Calculations on Mn [P6_3/mmc] (external pressure of 10 GPa) with r2SCAN yield a change in volume of -3.004 %.

Calculations on Al4Co5Ge [P4/mmm] with MACE-MPA-0 (machine-learned potential) yield a volume of 12 Å³/atom.

Calculations on Tm3PbGe [Pm-3m] with PET-OMat-S (machine-learned potential) (remark: without LO-TO splitting) yield a highest zone-center phonon of 258 cm-1.

Calculations on cubic perovskite MnCaO3 with r²SCAN+rVV10 (remark: not the ground state) yield a formation energy of -2.6 eV/atom. In experiments on MnCaO3 (Pnma), the formation enthalpy is -1238 kJ/mol, or -2.566 eV/atom (powder).

Calculations on PbMg2Se2Te [Immm] (+2.25% uniaxial strain along [001], other dimensions held) with mTASK yield an electron effective mass of 0.15 m_e.

With PET-OMat-S (machine-learned potential), we obtain for V2MoNi [P4/mmm] (at 6 GPa) a volume of 13 Å³/atom.

With HSEsol, we obtain for SrBaSi4 [P6/mmm] a density of states within about 0.4 eV of the Fermi level of 0.426 states/eV per atom.

With PBEsol, we obtain for BeLi2SiTe4 [P1] ((001) in-plane biaxial strain of +1.5%) an energy relative to the unstrained cell of 0.907 meV/atom and a mean in-plane stress, positive in tension of 0.429 GPa.

With r2SCAN, we obtain for Ca2Ir3As4 [P4mm] (+1.5% uniaxial strain along [001]) a mean transverse strain of -0.406 %.

Calculations on ScGa3Al3N7 [Cm] with PBEsol yield an electron effective mass of 0.27 m_e.

With r2SCAN, we obtain for In2Cd4AsPN8 [Pm] (in the unit cell of Zn4In2AsPN8) an electron effective mass of 0.22 m_e.

With WC, we obtain for Ni3Co5Ru2 [P3m1] a density of states within about 0.2 eV of the Fermi level of 1.182 states/eV per atom, a spin polarisation near the Fermi level of -37.35 % and a largest spin moment on one atom of 1.745 μB.

With rVV10, we obtain for WF4 [I4/mmm] a volume of 13 Å³/atom.

Calculations on AlInCu2O4 [P2/m] with PBEsol+U (remark: doubtful) yield a hole mass (harmonic mean over directions) of 1.296 m_e.

Calculations on CoGe2 [C2/m] with PBEsol yield a formation energy of -0.2 eV/atom.

With vdW-DF-C09, we obtain for Al3CoHf2 [Cmmm] a density of states within about 0.2 eV of the Fermi level of 0.739 states/eV per atom.

With MEAM (force field), we obtain for AgCu [R-3m] a bulk modulus of 133 GPa.

With r2SCAN, we obtain for Ga3Ir2Fe [P4/mmm] (remark: without LO-TO splitting) a highest zone-center phonon of 273 cm-1.

With r²SCAN+rVV10, we obtain for Pt8Li [I4/mmm] a density of states within about 0.2 eV of the Fermi level of 0.879 states/eV per atom.

Calculations on Si7C3 [Cm] with PBEsol yield a density of states within about 0.2 eV of the Fermi level of 0.126 states/eV per atom.

With r2SCAN, we obtain for HfZnF6 [P-31c] an electron effective mass of 0.58 m_e.

With WC, we obtain for Zr5O8 [R-3m] (remark: doubtful: it includes the strain energy of another functional's geometry) a formation energy of -3.1 eV/atom.

With v2-sregTM, we obtain for Ti5TaFe6 [Immm] a density of states within about 0.4 eV of the Fermi level of 0.639 states/eV per atom, a spin polarisation near the Fermi level of 22.86 % and a largest spin moment on one atom of 0.141 μB.

Calculations on CdZn5GeO8 [Immm] (in the unit cell of Zn5CdSnO8) with r2SCAN yield an onset of strong absorption (10 per μm) of 3.431 eV, a reflectance at 589 nm of 13.98 %, a refractive index at 589 nm of 2.194, an extinction coefficient at 589 nm of 0.012, a refractive index at 193 nm of 2.082 and an extinction coefficient at 193 nm of 0.653.

Calculations on Cd5Ag [I4/mcm] with HSE12s yield a density of states within about 0.4 eV of the Fermi level of 0.288 states/eV per atom.

Calculations on WV4C4P [R-3m] with mBEEF yield a density of states within about 0.2 eV of the Fermi level of 0.686 states/eV per atom.

With PBEsol, we obtain for PbN3Cl [P21/m] a lowest optical phonon at the zone centre (negative if imaginary) of 35.56 cm⁻¹, a mean electronic relative permittivity of 5.515, an onset of strong absorption (10 per μm) of 2.856 eV, a reflectance at 589 nm of 22.34 %, a refractive index at 589 nm of 2.793 and an extinction coefficient at 589 nm of 0.000.

Calculations on Sc2Se2Te [Immm] (-1% biaxial strain in the (001) plane) with mBJ yield an electron effective mass of 0.74 m_e.

With rev-vdW-DF2, we obtain for Mg2CdI6 [C2/m] a formation energy of -1.2 eV/atom.

With optB86b-vdW, we obtain for Ir2UGe2 [I4/mmm] ((001) in-plane biaxial strain of +3%) (remark: not the ground state) a magnetic moment of 0.4 μB/atom.

Calculations on GaNaCl3Br [Cm] (Cm ordering, 44% unlike pairs) with r2SCAN yield an energy relative to the P1 order of -1.383 meV/atom.

Calculations on Pt2Si3 [P-3m1] with PET-OMAD-S (machine-learned potential) yield a formation energy of -0.4 eV/atom.